Calculated properties

Q: What does DFT (PBEsol) give for MoSiTi in P3m1, #156?
A: The formation energy from the elements is -0.10 eV/atom.

Q: What does PET-OMAD-S (machine-learned potential) give for Ruddlesden-Popper Ba2S4Zr (+1% biaxial strain parallel to (001))?
A: The lowest zone-center optical phonon frequency (negative if imaginary) is 31.54 1/cm.

Q: What does MACE-MPA-0 (machine-learned potential) give for O6Pb2SnTi in Pmm2, #25 (remark: without LO-TO splitting)?
A: The highest Γ-point phonon frequency is 681 1/cm.

Q: What does rVV10 give for C2HfTa in R3m, #160?
A: The electronic density of states near the Fermi level (within about 0.2 eV) is 0.351 states/eV per atom and the average Fermi velocity is 5.065 10⁵ m/s.

Q: What does PET-OMat-S (machine-learned potential) give for LiLa2RuO6 in P21/c (+0.75% biaxial strain in the (100) plane) (remark: not the ground state)?
A: The strain energy per atom is 0.778 meV atom⁻¹ and the average of the two in-plane principal stresses (tension taken as positive) is 1.319 GPa.

Task: estimate the DFT (PBEsol) result for Nb2CN in Pm (-1% biaxial strain in the (100) plane).
Answer: average volume per atom 10.7 A^3/atom

Task: estimate the PET-OMAD-S (machine-learned potential) result for O10Ta3V in Amm2, #38 (-1.6% biaxial strain parallel to (001)).
Answer: strain energy per atom 4.452 meV atom⁻¹ and average of the two in-plane principal stresses (tension taken as positive) -2.764 GPa

Task: estimate the CHGNet 0.3.0 (machine-learned potential) result for In2Te5 in I4/m (+1.5% uniaxial strain along [001]).
Answer: average volume per atom 37.1 A^3/atom
In the lab, unstrained In2Te5 (C2/c) shows a volume of 35.19 Å³/atom (diffraction).

Task: estimate the DFT (PBEsol) result for Ta2MoGa in Fm-3m (remark: without LO-TO splitting).
Answer: highest Γ-point phonon frequency 211 1/cm

Q: What does DFT (PBE) give for Al5W in P6_322, #182?
A: The density is 5.705 g cm⁻³, the average nearest-neighbor distance is 2.756 Å, the lattice parameter a is 4.909 Å, the lattice parameter c is 8.890 Å and the average nearest-neighbor distance at the 12-coordinate W site is 2.794 Å.
In experiments on Al5W (P63), the density is 5.742 g/cm³ (X-ray).

Task: estimate the DFT (PBEsol) result for alumotantite (aluminum tantalate) (-2% strain applied along the [010] axis).
Answer: first-shell Ta bond distance (max.) 2.062 Å and mean transverse strain ε_trans 0.592 %

Q: What does DFT (PBE) give for a two-dimensional (2D) nanosheet of S2SeTeZr2 (+6% in-plane biaxial strain) (remark: doubtful)?
A: The electron affinity (EA) is 4.86 eV.

Task: estimate the DFT (PBE) result for BInSb2 in P3m1, #156 (remark: without LO-TO splitting).
Answer: highest Γ-point phonon frequency 486 1/cm

Q: What does PBE+D3(BJ) give for NbS4W in P-6m2, #187 (+1% biaxial strain parallel to (0001))?
A: The electronic density of states near the Fermi level (within about 0.2 eV) is 0.433 states/eV per atom, the strain energy per atom is 2.735 meV atom⁻¹ and the average of the two in-plane principal stresses (tension taken as positive) is 2.634 GPa.

Q: What does DFT (PBEsol) give for CNTiW in R3m, #160?
A: The electronic density of states near the Fermi level (within about 0.2 eV) is 0.340 states/eV per atom and the average Fermi velocity is 6.208 10⁵ m/s.

Task: estimate the LAK result for titanium orthosilicate in F-43m, #216.
Answer: calculated minimum direct band gap 4.820 eV